DFT results

In the lab, In2O3 (R-3c) shows a volume of 12.61 Å³/atom (diffraction). r2SCAN meta-GGA predicts that corundum-type indium(III) oxide (R-3c, No. 167) has a V/N of 13 Å3/atom. r2SCAN meta-GGA gives Y2Co2O5 (yttrium cobalt oxide) (P42/m, No. 84) a net magnetization of 0.2 Bohr magnetons per atom. SCAN predicts that Hf2TiVO8 (Pmm2) has a calculated bandgap energy of 0.0 eV. r²SCAN+rVV10 predicts that Mg4Sc5Ni intermetallic (P4/mmm, No. 123) has a formation energy of -0.1 eV per atom. Experimentally, SrAgAs (P63/mmc) has a volume of 24.55 Å³/atom (diffraction). GGA-PBEsol predicts that SrAgAs (P-6m2) has a V/N of 25 Å3/atom. r2SCAN meta-GGA predicts that ZnCuMo2O8 (zinc copper molybdenum oxide) (P-1, No. 2) (under an applied pressure of 16 GPa) has a V/N of 10 Å3/atom. r2SCAN meta-GGA predicts that NiZn (Pm-3m) (on the lattice of NiNb) has a mean NN distance of 2.651 Å and an average distance from the Zn site to its 8 nearest neighbors of 2.651 Å. HSE06 hybrid DFT predicts that Sr3TiGeO7 (I4mm, No. 107) has a calculated direct band gap of 3.892 eV and a hole eff. mass (directional harmonic avg.) of 1.461 m0.